{"formula": "ThCl4", "sg": "I41/amd", "xc": "time-dependent LDA", "main peak of electron energy loss by TDDFT [eV]": 25.3}
{"formula": "HgV2O6", "sg": "C2/m", "xc": "r²SCAN", "electronic permittivity": 4.99, "lowest optical vibration at Γ [cm⁻¹]": 74, "highest vibration at Γ, with the longitudinal shift [cm⁻¹]": 1010, "total width of the hyperbolic ranges [cm⁻¹]": 599, "lowest polar vibration [cm⁻¹]": 78}
{"formula": "Se4SnSrZn", "sg": "I222", "xc": "r2SCAN with spin-orbit coupling", "spin splitting at the valence edge in r2SCAN [meV]": 1, "Rashba coefficient of the valence edge in r2SCAN [eV Å]": 0.07, "share of the valence edge's spins on one axis in r2SCAN [%]": 90, "overall share of the valence edge's spins on one axis in r2SCAN [%]": 64, "spin splitting at the conduction edge in r2SCAN [meV]": 0.000}
{"formula": "F6Li3Tl", "sg": "P-3c1", "xc": "r²SCAN", "electronic permittivity": 2.35, "lowest optical vibration at Γ [cm⁻¹]": 49, "highest vibration at Γ, with the longitudinal shift [cm⁻¹]": 566}
{"formula": "CrB-type VB", "sg": "Cmcm", "experiment": "density 5.62 g/cm³ (X-ray density)", "xc": "r²SCAN", "density [g/cm³]": 5.72, "energy above competing phases [meV/atom]": -56, "cohesive energy [eV/atom]": 6.35, "states at Fermi level [per eV per atom]": 0.28}
{"formula": "AlMg2Sc", "sg": "P4/mmm", "xc": "r2SCAN, for the best-conducting or the mean polarisation", "energy of the lowest plasmon for the best-conducting or the mean polarisation [eV]": 12.98}
{"formula": "KMoO6Ta", "sg": "R3m", "xc": "LDA", "formation energy [eV/atom]": -2.64}
{"formula": "Ba2MgTeO6", "sg": "Fm-3m", "xc": "r²SCAN", "hole mass in the heaviest direction [mₑ]": 2.12, "holes' distance to the next band at their edge [eV]": 0.00, "least vertical distance from the electrons' band to the next, near its edge [eV]": 2.77, "holes' least distance to the next band, among the states near their edge [eV]": 0.00, "distance from the electrons' edge to the other spin's [eV]": 0.00, "distance from the holes' edge to the other spin's [eV]": 0.00}
{"formula": "RuSSe", "sg": "P213", "xc": "HSE06", "computed band gap [eV]": 1.44}
{"formula": "BaBr2F", "sg": "C2/c", "xc": "r2SCAN+rVV10", "volume [Å³/atom]": 27.8}
{"formula": "rhodium monohydride", "sg": "P42/mmc", "xc": "PBEsol", "remark": "the magnetic order is undecided", "net magnetic moment [μB/atom]": 0.18}
{"formula": "In3Ir", "sg": "P42/mnm", "xc": "r²SCAN", "spin polarisation of the current, negative for the minority spin [%]": 0.0, "lowest plasma frequency of any direction [eV]": 2.03, "highest plasma frequency of any direction [eV]": 2.27, "resistivity times mean free path [10⁻¹⁶ Ω m²]": 51.2, "resistivity times mean free path, along the best axis [10⁻¹⁶ Ω m²]": 43.1, "resistivity times mean free path, along the worst axis [10⁻¹⁶ Ω m²]": 56.5}
{"formula": "AuLi3Te2", "sg": "Ibam", "xc": "r2SCAN+rVV10", "formation energy [eV/atom]": -0.85}
{"formula": "O7PbW2", "sg": "Fmm2", "xc": "r²SCAN", "formation energy [eV/atom]": -2.04}
{"formula": "ordered Cs0.2Li0.8Cl", "sg": "Pmc21", "xc": "HSE06", "computed least direct gap [eV]": 6.75}
{"formula": "t-barium tetrafluorostannate", "case": "scheme: MBD-FI, parts: layers", "xc": "HSE06+TS (on r2SCAN+rVV10's structures)", "exfoliation energy in HSE06+TS [meV/Å²]": 29.9}
{"formula": "LiB6", "sg": "Cmmm", "xc": "r²SCAN", "net magnetic moment [μB/atom]": 0.00}
{"formula": "lutetium oxyiodide", "sg": "P4/ncc", "experiment": "LuOI (P4/nmm): volume 22.80 Å³/atom (293 K, diffraction)", "xc": "r2SCAN+rVV10", "volume [Å³/atom]": 23.9}
{"formula": "La3Sb", "sg": "Cmcm", "xc": "r²SCAN", "largest atomic moment [μB]": 0.12, "magnetisation [T]": 0.04, "size of the spin polarisation at Fermi level [%]": 2}
{"formula": "InLiNiTi", "sg": "F-43m", "xc": "HSE06", "computed band gap [eV]": 0.80}
{"formula": "ilmenite-type zinc metagermanate", "sg": "R-3", "xc": "HSE06", "computed least direct gap [eV]": 4.61}
{"formula": "HfCuSiP", "sg": "P4/nmm", "xc": "r²SCAN", "volume [Å³/atom]": 14.9}
{"formula": "L12 AlZr3", "xc": "r²SCAN", "plasma energy in r2SCAN [eV]": 3.75, "resistivity at 300 K of a square wire 8 nm wide in r2SCAN [μΩ cm]": 54.6, "phonon-limited resistivity at 77 K by Ziman's formula in r2SCAN [μΩ cm]": 5.72, "rise of the phonon-limited resistivity with temperature at 300 K in r2SCAN [% per K]": 0.36, "Drude lifetime of the electrons at 300 K in r2SCAN [fs]": 9.5, "ratio of the highest to the lowest resistivity by direction in r2SCAN": 1}
{"formula": "LiMo2B6", "sg": "P6/mmm", "xc": "r²SCAN", "formation energy [eV/atom]": -0.38}